[PBEsol] TaAg₈ (#139): K0 = 130 GPa
[r2SCAN] wolframite InTaO4 (P2/c), -2% biaxial strain in the (010) plane: length of lattice vector a = 4.752 Å, lattice constant b = 5.937 Å, c-axis length = 5.075 Å, ρ = 8.346 g/cm^3, average nearest-neighbor distance ⟨dNN⟩ = 1.957 Å, distance from indium to the closest atom in its first coordination shell = 2.119 Å [experiment: InTaO4 (P2/c): a = 4.832 Å (powder XRD, on the paper's own axes)]
[PET-OMAD-S (machine-learned potential)] CaPtGa₆ (#123), biaxial ε∥ = +0.5%, (001) plane: strain energy per atom = 0.161 meV/atom, average in-plane normal stress (+ tensile, − compressive) = 0.279 GPa
[PBEsol] TiMoCo (#44): ρ = 8.239 g/cm^3, average nearest-neighbor distance ⟨dNN⟩ = 2.571 Å, length of lattice vector a = 2.822 Å, lattice constant b = 3.237 Å, c-axis length = 8.945 Å, avg. NN distance at the Ti site (11 neighbors) = 2.686 Å